Simulation summary

compound, space group, functional, result, experiment
YCuAs, P63/mmc, r2SCAN meta-GGA, density 6.662 g/cm³; mean distance to the nearest neighbour 2.578 Å; lattice constant a 4.034 Å; lattice constant c 8.043 Å; mean distance from the Cu site to its 3 nearest neighbours 2.329 Å, -
2H-CuGaO2, P63/mmc, r2SCAN meta-GGA, density 6.254 g/cm³; mean distance to the nearest neighbour 1.890 Å; lattice constant a 2.973 Å; lattice constant c 11.46 Å; shortest distance from Cu to another atom 1.856 Å, CuGaO2 (R-3m): density 6.034 g/cm³ (X-ray)
Ag2NiAl3, P4/mmm, r2SCAN meta-GGA, density 6.723 g/cm³; mean distance to the nearest neighbour 2.632 Å; lattice constant a 2.938 Å; lattice constant c 10.17 Å; mean distance from the Ag site to its 14 nearest neighbours 2.929 Å, -
MgCu2O4, Pmna, r2SCAN meta-GGA, density 4.922 g/cm³; mean distance to the nearest neighbour 1.852 Å; lattice constant a 5.097 Å; lattice constant b 3.288 Å; lattice constant c 8.673 Å; mean distance from the Mg site to its 8 nearest neighbours 2.312 Å, -
Sr3CaPt6Zn2, R3m, r2SCAN meta-GGA, density 11.40 g/cm³; mean distance to the nearest neighbour 2.801 Å; lattice constant a 5.658 Å; lattice constant c 25.29 Å; mean distance from Ca to its 16 nearest neighbours 3.246 Å; mean distance from Sr to its 16 nearest neighbours 3.262 Å, -
NiCoGa2, P4/mmm, r2SCAN meta-GGA, density 9.086 g/cm³; mean distance to the nearest neighbour 2.481 Å; lattice constant a 2.740 Å; lattice constant c 6.257 Å; mean distance from the Ni site to its 12 nearest neighbours 2.586 Å, -
FePtCoNi5, P4/mmm, r2SCAN meta-GGA, density 10.97 g/cm³; mean distance to the nearest neighbour 2.491 Å; lattice constant a 3.570 Å; lattice constant c 7.165 Å; mean distance from the Co site to its 12 nearest neighbours 2.560 Å, -
Cs2RbWBr6, Fm-3m, r2SCAN meta-GGA, density 4.410 g/cm³; mean distance to the nearest neighbour 2.929 Å; lattice constant a 11.52 Å; mean distance from the Br site to its first shell of neighbours 2.561 Å, -
LaCoO3, R-3c, r2SCAN meta-GGA, density 7.414 g/cm³; mean distance to the nearest neighbour 2.023 Å; lattice constant a 5.423 Å; lattice constant c 12.97 Å; mean distance from Co to its 6 nearest neighbours 1.926 Å, "density 7280 kg/m³ (298 K, from lattice constants), a = 5.379 Å (rhombohedral perovskite)"
K3TaS4, P-43m, DFT (PBEsol), density 1.560 g/cm³; mean distance to the nearest neighbour 2.599 Å; lattice constant a 7.686 Å; mean distance from the K site to its 4 nearest neighbours 3.138 Å, -
Y3NiCu2Al3, P-62m, r2SCAN meta-GGA, density 5.250 g/cm³; mean distance to the nearest neighbour 2.711 Å; lattice constant a 6.983 Å; lattice constant c 3.995 Å; mean distance from the Cu site to its 9 nearest neighbours 2.858 Å, -
Rb2Sr2AsSb, P4mm, HSE06 hybrid DFT, density 3.493 g/cm³; mean distance to the nearest neighbour 3.312 Å; lattice constant a 5.559 Å; lattice constant c 8.349 Å; mean distance from the Sr site to its 4 nearest neighbours 3.225 Å, -
Sc3YAl2N6, P-3m1, r2SCAN meta-GGA, density 4.593 g/cm³; mean distance to the nearest neighbour 2.193 Å; lattice constant a 3.140 Å; lattice constant c 15.31 Å; mean distance from the Y site to its 6 nearest neighbours 2.341 Å, -
Cd5MgSe3Te3, P3m1, r2SCAN meta-GGA, density 5.267 g/cm³; mean distance to the nearest neighbour 2.687 Å; lattice constant a 4.475 Å; lattice constant c 21.92 Å; mean distance from the Mg site to its 4 nearest neighbours 2.718 Å, -
YScP2, P4/mmm, r2SCAN meta-GGA, density 3.870 g/cm³; mean distance to the nearest neighbour 2.757 Å; mean distance from Sc to its 6 nearest neighbours 2.759 Å; mean distance from Y to its 6 nearest neighbours 2.759 Å, -
W3Mo6Mn2Cr, Imm2, r2SCAN meta-GGA, density 12.28 g/cm³; mean distance to the nearest neighbour 2.654 Å; lattice constant a 4.348 Å; lattice constant b 13.04 Å; lattice constant c 6.151 Å; mean distance from Cr to its 8 nearest neighbours 2.655 Å, -
BeMg3O4, I-42m, r2SCAN meta-GGA, density 2.907 g/cm³; mean distance to the nearest neighbour 1.797 Å; lattice constant a 4.406 Å; lattice constant c 8.588 Å; mean distance from the Mg site to its 4 nearest neighbours 1.967 Å, -
SrLi, P4/mmm, DFT (PBEsol), density 2.137 g/cm³; mean distance to the nearest neighbour 3.628 Å; mean distance from Sr to its 12 nearest neighbours 3.814 Å; mean distance from Li to its 12 nearest neighbours 3.814 Å, -
ZnPb3S3Se, R3m, HSE06 hybrid DFT, density 7.320 g/cm³; mean distance to the nearest neighbour 2.852 Å; lattice constant a 4.085 Å; lattice constant c 40.60 Å; mean distance from the Zn site to its 6 nearest neighbours 2.689 Å, -
SnTa2O6, C2/c, r2SCAN meta-GGA, density 8.201 g/cm³; mean distance to the nearest neighbour 1.932 Å; lattice constant a 17.26 Å; lattice constant b 4.870 Å; lattice constant c 5.556 Å; β of the conventional cell 91.39 °, -
Zn4Se3SF4, P1, r2SCAN meta-GGA, density 4.062 g/cm³; mean distance to the nearest neighbour 2.061 Å; lattice constant a 5.934 Å; lattice constant b 6.328 Å; lattice constant c 6.655 Å; mean distance from Se to its 3 nearest neighbours 2.401 Å, -
V2Cu3Ir3, P-6m2, r2SCAN meta-GGA, density 13.89 g/cm³; mean distance to the nearest neighbour 2.600 Å; lattice constant a 5.345 Å; lattice constant c 4.201 Å; mean distance from the Cu site to its 12 nearest neighbours 2.638 Å, -
NaBeAs, P-6m2, HSE06 hybrid DFT, density 3.099 g/cm³; mean distance to the nearest neighbour 2.520 Å; lattice constant a 3.798 Å; lattice constant c 4.587 Å; mean distance from the As site to its 3 nearest neighbours 2.193 Å, "NaBeAs (Ni2In type, P63/mmc): density 3.16 g/cm³ (directly measured density)"
PbSiGe6, I-4, r2SCAN meta-GGA, density 5.722 g/cm³; mean distance to the nearest neighbour 2.474 Å; lattice constant a 5.797 Å; lattice constant c 11.59 Å; mean distance from Pb to its 4 nearest neighbours 2.674 Å; mean distance from Si to its 4 nearest neighbours 2.435 Å, -
InGa3AlAs5, R3m, r2SCAN meta-GGA, density 5.042 g/cm³; mean distance to the nearest neighbour 2.468 Å; lattice constant a 4.070 Å; lattice constant c 49.98 Å; mean distance from the As site to its 4 nearest neighbours 2.496 Å, -
Sc2PSe, P4/mmm, r2SCAN meta-GGA, density 4.246 g/cm³; mean distance to the nearest neighbour 2.690 Å; lattice constant a 3.811 Å; lattice constant c 5.381 Å; mean distance from the P site to its 6 nearest neighbours 2.693 Å, -
YLu3Al4, Im-3m, r2SCAN meta-GGA, density 6.862 g/cm³; mean distance to the nearest neighbour 3.050 Å; lattice constant a 7.043 Å; mean distance from Y to its 8 nearest neighbours 3.050 Å; mean distance from Lu to its 8 nearest neighbours 3.050 Å, -
Y2CoGa3, Cm, r2SCAN meta-GGA, density 6.497 g/cm³; mean distance to the nearest neighbour 2.627 Å; lattice constant a 10.32 Å; lattice constant b 4.216 Å; lattice constant c 7.082 Å; β of the conventional cell 132.3 °, -
HfTiRh6, P4/mmm, r2SCAN meta-GGA, density 12.09 g/cm³; mean distance to the nearest neighbour 2.703 Å; lattice constant a 5.478 Å; lattice constant c 3.862 Å; mean distance from the Ti site to its 12 nearest neighbours 2.716 Å, -
AgTl4AlSe8, P-42m, r2SCAN meta-GGA, density 6.358 g/cm³; mean distance to the nearest neighbour 2.559 Å; lattice constant a 5.979 Å; lattice constant c 11.57 Å; mean distance from the Tl site to its 4 nearest neighbours 2.693 Å, -
Ti3Te, P63/mmc, r2SCAN meta-GGA, density 6.422 g/cm³; mean distance to the nearest neighbour 2.825 Å; lattice constant a 5.780 Å; lattice constant c 4.847 Å; shortest distance from Ti to another atom 2.803 Å, -
FrAu2CuTe2, C2/m, r2SCAN meta-GGA, density 7.322 g/cm³; mean distance to the nearest neighbour 2.828 Å; lattice constant a 7.378 Å; lattice constant b 7.655 Å; lattice constant c 8.277 Å; β of the conventional cell 114.8 °, -